Calculated properties

Formula & Symmetry & System & measured & Method & Remark & Result \\
\hline
Ga2CuAuO4 & P-6m2 & pressure: 16 GPa & - & MACE-MPA-0 (machine-learned potential) & without LO-TO splitting & top zone-centre optical mode 726 cm⁻¹ \\
rutile IrO2 & - & under uniaxial strain of +1% in the [100] direction & - & PET-OMAD-S (machine-learned potential) & - & total energy per atom referenced to zero strain 0.261 meV/atom; σ (uniaxial, tension positive) 0.836 GPa \\
GaPtZrLi & F-43m & - & - & DFT-PBEsol & without LO-TO splitting & top zone-centre optical mode 390 cm⁻¹ \\
TiW4Ta3 & Pmm2 & - & - & DFT-r2SCAN & - & average DOS within approximately ±0.2 eV of the Fermi level 0.900 states/eV per atom \\
Al2GaP2Sb & I-4m2 & - & - & PBEsol+D3 & - & CBM effective mass 0.35 m_0 \\
L12 FePt3 & Pm-3m & - & ordered moment 3.3 μB (Cu3Au type, for Fe, 0 K, saturation moment) & DFT-r2SCAN & not the ground state & average DOS within approximately ±0.2 eV of the Fermi level 0.718 states/eV per atom; average band velocity magnitude at EF 4.292 10⁵ m/s; electron spin polarization in an energy window around EF -24.30 %; maximum site-projected spin moment 3.575 μB \\
In2Au2MgBa & P-3m1 & - & - & DFT (LDA) & - & average DOS within approximately ±0.2 eV of the Fermi level 0.473 states/eV per atom \\
GeO2 & Pnma & - & GeO2 (P42/mnm): volume 9.26 Å³/atom (diffraction) & DFT-r2SCAN & - & cell volume per atom 12.1 A^3/atom \\
SnIn2TeO8 & Cmmm & pressure: 2 GPa & - & DFT-PBEsol & without LO-TO splitting & top zone-centre optical mode 742 cm⁻¹ \\
TiAs2O6Cl2 & P-3 & - & - & HSE06+D3(BJ) & - & c33 16.32 GPa; c44 8.82 GPa; Poisson's ratio νH in the Hill approximation 0.114 \\
KInC2O6 & R-3 & +1.6% biaxial strain in the (0001) plane & - & DFT-PBEsol & - & εs 7.4 \\
PbSi3O8 & P2/m & - & - & DFT-HSE06 & - & computed direct gap Eg,dir 2.873 eV \\
IrNaCs2Cl6 & P-3m1 & - & - & DFT-PBEsol & - & Debye characteristic temperature from elastic data 134.4 K \\
Cd5Au & P-62m & - & - & MS0 & - & computed Eg 0.00 eV \\
zinc-blende MgSe & - & - & band gap 4.05 eV (zinc blende, 300 K) & DD-PBE0 & - & computed Eg 4.02 eV \\
Mg5Cd2O7 & R3m & - & - & DFT-r2SCAN & - & density 4.166 g/cm³; mean nearest-neighbour (NN) spacing 2.006 angstrom; unit cell dimension a 3.300 angstrom; c 58.13 angstrom; mean distance d_avg of the 4 nearest atoms from the Mg site 1.998 angstrom \\
zinc-blende BP & F-43m & under uniaxial strain of -1% in the [110] direction & unstrained BP (F-43m): volume 11.68 Å³/atom (diffraction) & DFT-r2SCAN & - & cell volume per atom 11.6 A^3/atom \\
BiCsTe2 & R3m & - & - & DFT-PBEsol & - & shear modulus (VRH average) 13.81 GPa; Young's modulus E in the Hill approximation 35.39 GPa; c11 41.63 GPa; c12 17.50 GPa; c13 19.12 GPa \\
InBiO2S & P4mm & lattice parameters set to BiGaO2S values & - & HSE06+BSE & - & n_BSE(589 nm) 2.868 \\
GaPtCa2O6 & R-3 & pressure: 12 GPa & - & DFT-r2SCAN & - & minimum optical phonon frequency ω_min at the Γ point (imaginary modes negative) 75.92 cm⁻¹ \\
InNiAu & F-43m & - & - & DFT (LDA) & - & formation enthalpy 0.12 eV per atom \\
Zr2VC3 & I4/mmm & on the lattice of Zr2TiC3 & - & MS0 & - & computed Eg 0.00 eV \\
HfCaGeO5 & C2/c & +3% (001) biaxial strain & - & DFT-PBEsol & - & εs 19.8 \\
beta-Si3N4 & P63/m & - & formation enthalpy -828 kJ/mol, or -1.226 eV/atom (powder, 298.15 K, fluorine combustion calorimetry) & DFT-r2SCAN & - & formation enthalpy -1.28 eV per atom \\
Zn3Mg3GeS8 & C2/m & - & - & DFT-PBEsol & without LO-TO splitting & top zone-centre optical mode 340 cm⁻¹ \\
ZnNiBa & P-6m2 & - & - & PET-OMat-S (machine-learned potential) & - & cell volume per atom 25.1 A^3/atom \\
tetradymite-type Sb2SeTe2 & R-3m & +2.25% shear strain between [1-100] and [0001] & unstrained Sb2SeTe2 (R-3m): band gap 0.34 eV (296 K, optical transmission) & GW (G0W0 from HSE06) & - & computed direct gap Eg,dir 0.373 eV \\
Sr2AsBr & R-3m & +2.4% (0001) biaxial strain & - & DFT-r2SCAN & without LO-TO splitting & top zone-centre optical mode 149 cm⁻¹ \\
ZnCuNb & Cmcm & - & - & DFT-r2SCAN & - & minimum optical phonon frequency ω_min at the Γ point (imaginary modes negative) 83.08 cm⁻¹ \\
SnInRbBr6 & P312 & - & - & DFT-PBEsol & - & c33 8.92 GPa; c44 4.95 GPa; Poisson's ratio νH in the Hill approximation 0.368; longitudinal sound velocity vl (polycrystalline) 1.986 km s⁻¹; transverse acoustic velocity vT in polycrystalline form 0.907 km s⁻¹; Debye characteristic temperature from elastic data 90.28 K \\
pyroxene-type GaBiO3 & - & under biaxial strain of +1.5% in the (010) plane, other dimensions fixed & - & DFT-PBEsol & - & total energy per atom referenced to zero strain 3.468 meV/atom; mean in-plane stress (negative in compression) 2.591 GPa \\
SnAuCu & I4/mmm & +1% (001) biaxial strain & - & DFT-HSE06 & - & average DOS within approximately ±0.2 eV of the Fermi level 0.250 states/eV per atom; total energy per atom referenced to zero strain 1.784 meV/atom; mean in-plane stress (negative in compression) 1.546 GPa \\